Task: estimate the LAK result for garnet-type Al₂Co₃O₁₂Si₃.
Answer: lattice parameter along the a axis 11.506 Å
In experiments on Al2Co3O12Si3 (Ia-3d), a = 11.46 Å (diffraction).

Q: What does RPBE give for B1 AgCl?
A: The lattice parameter along the a axis is 5.768 Å.
When it is measured, a = 5.546 Å (diffraction).

Task: estimate the vdW-DF2 result for monoclinic GeP.
Answer: lattice parameter along the a axis 16.447 Å, b 3.782 Å, unit-cell edge length c 9.788 Å and crystallographic angle β 104.03 deg
In experiments on it, a = 15.14, b = 3.638, c = 9.19 Å (on the paper's own axes).

Task: estimate the LDA result for intermetallic TmAu₂ (I4/mmm, tetragonal).
Answer: lattice parameter along the a axis 3.596 Å and unit-cell edge length c 8.758 Å
When it is measured, a = 3.644, c = 8.896 Å (diffraction).